With PBEsol+U, we obtain for the (100) surface of ZnAs (Pbca) (8.6 Å film) (remark: doubtful: it includes the strain energy of another functional's geometry) a γ_surf of 0.6 J/m^2.
Calculations on the (11-20) surface of ScAlN2 (R-3m) (9.1 Å film) with BLYP yield a valence band maximum below the vacuum level of 3.3 eV.
With HSE06@PBE, we obtain for a (112̄0) slab of ZnCdMgTe₃ (#156) (9.1 Å thick layer) a calculated lowest direct bandgap of 2.474 eV.
With rev-vdW-DF2, we obtain for Sn3PtSe8 (C2/m) (remark: doubtful: the gap is so narrow that the bands may be inverted) a me* of 0.32 m_e.
With DFT (PBEsol), we obtain for a (0001) slab of quartz-type GeO₂ (5.8 Å thick layer) an electron affinity of 6.3 eV.
When GaP (F-43m) is measured, the smallest direct gap is 2.76 eV (300 K). With PBE+D3(BJ), we obtain for zinc blende GaP a calculated lowest direct bandgap of 1.727 eV.
In experiments on bulk AlPt (P213), the band gap is 0 eV (a metal, no gap). Calculations on a (101) slab of AlPt (#123) (12.8 Å thick layer) with WC yield a calculated band gap of 0.0 eV.
Calculations on Mg4CoNi (C222) with DFT (PBEsol) yield an E_f of 0.0 eV atom⁻¹.
Calculations on the Oᵢ⁰ defect in Sn₂TiS₃Se₃ (#156) (36 atoms per supercell, pure elements as reference) with DFT-LDA (remark: doubtful: it includes the strain energy of another functional's geometry) yield a defect formation enthalpy ΔHf of -0.9 eV.
Calculations on the Va_As⁰ defect (next to 1 Al and 3 Ga) in CuPt-ordered Ga₀.₅Al₀.₅As (#160) (28 atoms/cell) with DFT (PBEsol) yield an average nearest-neighbor outward relaxation at the defect site of -0.283 Å and a largest displacement of a host atom of 0.305 Å.
Calculations on a freestanding sheet of AlInS₃ (#8) (layer count 1) with PBE+D3(BJ) yield a calculated band gap of 1.4 eV.
Calculations on Sn2S3Se (Cm) with r2SCAN+D3(BJ) (remark: doubtful) yield a hole effective mass mh* harmonically averaged over directions of 0.549 m_e.
Measurements on InS (Pnnm) find a formation enthalpy of -0.716 eV/atom (298 K). Calculations on orthorhombic InS with DFT-LDA (remark: doubtful: it includes the strain energy of another functional's geometry) yield an E_f of -0.7 eV atom⁻¹.
As measured, bulk MgO (Fm-3m) has a band gap of 7.83 eV. Calculations on a (110) slab of rock salt MgO (10.4 Å thick layer) with PBE0@PBE yield a calculated band gap of 4.4 eV.
With PBE+D3(BJ), we obtain for the Cl_O defect in alpha-PtO₂ (#164) (substitution level 1/18) a substitution energy E_sub of 1.8 eV.
Calculations on a (112̄0) slab of PbSiGe₂ (#160) (4.2 Å thick layer) with DFT-LDA yield a valence band maximum below the vacuum level of 4.8 eV.
Calculations on B₄N₂AsP (#160) with DFT-LDA yield an electronic DOS in a window of about ±0.2 eV centered on the Fermi energy of 0.060 states/eV per atom.
Calculations on Zn₂CdS₃ (#119) with PBE0 yield a calculated largest eigenvalue gap in the neighborhood of the Fermi level of 3.423 eV and a calculated E_LUMO − E_HOMO of 3.423 eV.
With DFT (PBEsol), we obtain for Ta₃Ge₅Si (#5) an electronic DOS in a window of about ±0.4 eV centered on the Fermi energy of 0.328 states/eV per atom.
With DFT (PBEsol), we obtain for TiHfSrBaO₆ (#129) a length of lattice vector a of 5.729 Å, a lattice parameter c of 8.032 Å, a ρ of 6.894 g/cm^3, an average nearest-neighbour interatomic distance of 2.147 Å and an average distance d_avg from Hf to the 6 nearest atoms of 2.048 Å.
With DFT (PBE), we obtain for a (112̄0) slab of AlZn (#166) (4.3 Å thick layer) an electron work function of 4.5 eV.
With DFT (PBE), we obtain for the Va_Hf⁰ defect in Zr₂HfN₃ (#139) (30 atoms/cell) an electronic DOS in a window of about ±0.4 eV centered on the Fermi energy of 0.264 states/eV per atom.
Calculations on Pb substituting for Tl in LiPd2Tl (I4/mmm) (1 in 8) with DFT (PBE) yield a substitution energy E_sub of -0.1 eV.
Measurements on BiSeI (Pnma) find a formation enthalpy of -102.4 kJ/mol (powder, 298 K, EMF with an ionic-liquid electrolyte). With DFT (PBEsol), we obtain for BiSeI (#62) an E_f of -0.5 eV atom⁻¹.
With DFT-LDA, we obtain for the P_S defect (site 2 of 3) in SnZrS₃Se (#156) (substitution level 1/12) (remark: doubtful) a total magnetic moment per cell of 0.000 Bohr magnetons and a largest single-site spin moment (m_max) of 0.000 Bohr magnetons.
With HSE06 hybrid DFT, we obtain for a neutral Sb-on-Ga antisite in GaAlSb2 (P3m1) (36-atom cell) a largest single-site spin moment (m_max) of 0.000 Bohr magnetons.
With PBE0@PBE, we obtain for a (112̄0) slab of LuLaO₃ (#156) (5.6 Å thick layer) a valence band maximum below the vacuum level of 5.8 eV.
Calculations on the Mo_Nb defect in NbTaO₅ (#6) (substitution level 1/4) with DFT (PBE) yield a substitution energy E_sub of 3.1 eV.
Calculations on a (100) slab of NbW (#65) (9.6 Å thick layer) with DFT-LDA yield an average nearest-neighbour interatomic distance of 2.678 Å, a distance between the top and bottom atomic planes of the slab of 7.924 Å and a separation of the closest pair of atoms of 2.611 Å.
Calculations on ordered Ta₀.₅Nb₀.₅P (#7) with r2SCAN meta-GGA yield a highest phonon frequency at q = 0 for the cell used in the calculation of 402.4 1/cm.
With DFT-LDA, we obtain for a thin (100)-oriented layer of Ta₃B₂ (roughly 9 Å in thickness, outermost Ta sites occupied by Nb) an electron work function of 3.8 eV.
Calculations on a (100) slab of SnNi₃ (#59) (4.2 Å thick layer) with DFT (PBE) (remark: doubtful: it includes the strain energy of another functional's geometry) yield a γ_surf of 1.2 J/m^2.